[DFT-LDA] thallium carbide Tl4C3 (R-3m): V/N = 18 Å3/atom
[GW (G0W0@PBE)] zinc-blende aluminum phosphide, uniaxially strained by +0.75% along [001]: calculated band gap Eg = 2.3 eV; vs experiment: unstrained AlP (adamantine, F-43m): band gap 2.41 eV (300 K)
[AM05] ScP2S4I (P4/mmm): V/N = 24 Å3/atom
[AM05] InAl4N5 (R-3m), -2.25% biaxial strain in the (0001) plane, other dimensions held: effective mass of electrons = 0.56 m_e
[SCAN] cadmium titanate (CdTiO3) (R3c), at the lattice parameters of MnTiO3: calculated minimum direct band gap = 2.918 eV; vs experiment: unstrained CdTiO3 (Pnma): band gap 2.8 eV (powder, diffuse reflectance)
[DFT (PBE)] aluminum (Al): K0 = 79 GPa; vs experiment: bulk modulus 70 GPa (approximate)
[PET-MAD-S 1.6 (machine-learned potential)] scheelite-type calcium molybdate, -1.5% biaxial strain in (001), no Poisson relaxation: strain energy per atom = 4.153 meV atom⁻¹, average in-plane stress (tensile positive) = -3.565 GPa
[CHGNet 0.3.0 (machine-learned potential)] lead bismuth tantalum oxide Pb2BiTaO6 (P4/mmm), P = 3 GPa: V/N = 15 Å3/atom
[DFT (PBEsol)] InGaAl2N4 (P3m1): calculated band gap Eg = 1.2 eV
[DFT (PBEsol)] Sr2TiNbO6 (P4/mmm), +0.5% biaxial strain in the (001) plane: out-of-plane strain ε⊥ for the (001) orientation = -0.265 %
[SCAN] Sn2SbVO6 (Pmm2) (remark: doubtful: it includes the strain energy of another functional's geometry): heat of formation = -1.6 eV per atom
[PBE0] ordered Ge0.7Si0.3 (R3m), P = 0.5 GPa: calculated band gap Eg = 1.6 eV
[DFT (PBE)] ordered GaP0.2As0.8 (R3m), (0001) plane strained biaxially by -1%: out-of-plane strain ε⊥ for the (0001) orientation = 0.419 %
[DFT (PBEsol)] Co2Sr3O5Cl2 (I4/mmm), (001) plane strained biaxially by +2%: electronic density of states near the Fermi level (within about 0.4 eV) = 0.577 states/eV per atom, spin polarization near the Fermi level = -68.85 %, average in-plane stress (tensile positive) = 2.512 GPa
[MACE-MPA-0+D3(BJ) (machine-learned potential)] ordered Zr0.75Hf0.25O2 (P-4m2): V/N = 11 Å3/atom
[DFT (PBEsol)] Na2PO8Cl (P3): lattice constant a = 5.949 Å, lattice parameter c = 10.12 Å, ρ = 1.286 g/cm3, average nearest-neighbour interatomic distance = 1.612 Å
[r2SCAN meta-GGA] SnCSi2O8 (Cmmm): lowest Γ-point phonon frequency excluding acoustic modes (imaginary reported as negative) = -544.9 cm⁻¹
[DFT (PBEsol)] barium lead tin oxide BaPbSn2O6 (Pmm2): calculated minimum direct band gap = 1.175 eV
[PET-MAD-S 1.6 (machine-learned potential)] NaSbSe2 (P2/c): V/N = 27 Å3/atom
[DFT (PBE)] LiHfTeSe (R3m), P = 8 GPa: electronic density of states near the Fermi level (within about 0.2 eV) = 0.375 states/eV per atom, average electron speed at the Fermi level = 5.591 10⁵ m/s
[DFT (PBE)] Sn3S4Se2, sheet, +0.5% in-plane biaxial strain (remark: doubtful): ionisation energy = 6.0 eV
[PET-OMat-S (machine-learned potential)] manganese zinc oxide MnZnO3 (R32), (0001) plane strained biaxially by -1.5%: V/N = 10 Å3/atom
[rev-vdW-DF2] CdCl2-type CoCl2 (R-3m): maximum spin magnetic moment on a single atom = 2.479 μB; vs experiment: ordered moment 3 μB (for Co, neutron diffraction)
[PET-MAD-S 1.6 (machine-learned potential)] SnSiGe2 (P-4m2): lowest Γ-point phonon frequency excluding acoustic modes (imaginary reported as negative) = 48.97 cm⁻¹
[PBE+rVV10L] full-Heusler AlFeCo2, uniaxially strained by +1.5% along [001] (remark: doubtful): electronic density of states near the Fermi level (within about 0.2 eV) = 0.256 states/eV per atom, spin polarization near the Fermi level = 68.77 %
[rSCAN] Hf2S2SeTe (P3m1), +2.4% biaxial strain in the (0001) plane (remark: doubtful): electronic density of states near the Fermi level (within about 0.2 eV) = 0.199 states/eV per atom
[HSE06@PBE] barium strontium gallium telluride BaSrGa4Te8 (C2), uniaxially strained by +1.5% along [001]: calculated band gap Eg = 0.7 eV
[MEAM (force field)] B2 FeCo (Pm-3m) (remark: without LO-TO splitting): highest-frequency Γ mode without LO–TO splitting = 287 cm⁻¹
[MACE-MPA-0 (machine-learned potential)] K2SiBrI5 (I4mm): V/N = 39 Å3/atom
[PBE+D3(BJ)] ordered Hf0.2Ti0.8Se2 (P-3m1), (0001) plane strained biaxially by -1.5%: lattice constant a = 3.481 Å, lattice parameter c = 29.62 Å, ρ = 6.196 g/cm3, average nearest-neighbour interatomic distance = 2.558 Å, shortest Hf nearest-neighbour distance = 2.626 Å, longest Hf bond length in the first coordination shell = 2.626 Å
[revPBE] Cd3SiS (P3m1), at the lattice parameters of Ca3SiS: calculated band gap Eg = 0.0 eV
[PBE0@PBE] CuPt-ordered Ga0.5Al0.5As, uniaxially strained by +1.2% along [0001]: calculated minimum direct band gap = 2.213 eV